Calculated properties

Au₂MgGeO₄ (No. 82)
functional: HISS
atomic volume: 13.8 Å³/atom

SrGeP₂O₈ (No. 12)
functional: SevenNet-0 (machine-learned potential)
formation enthalpy: -2.38 eV/atom

fergusonite LaNbO4 (C2/c), +1.6% uniaxial strain along [001], other dimensions held
functional: DFT-PBEsol
theoretical E_g (direct): 3.813 eV
measured: LaNbO4 (C2/c): optical gap = 4.35 eV (from a fit that allows for excitons, at an unstated temperature, by diffuse reflectance, on a powder)

Y2O2S (P-3m1), on the lattice of Bi2O2S
functional: DFT-r2SCAN
⟨d_NN⟩: 2.435 Å
mean distance d_avg of the 4 nearest atoms from the Y site: 2.344 Å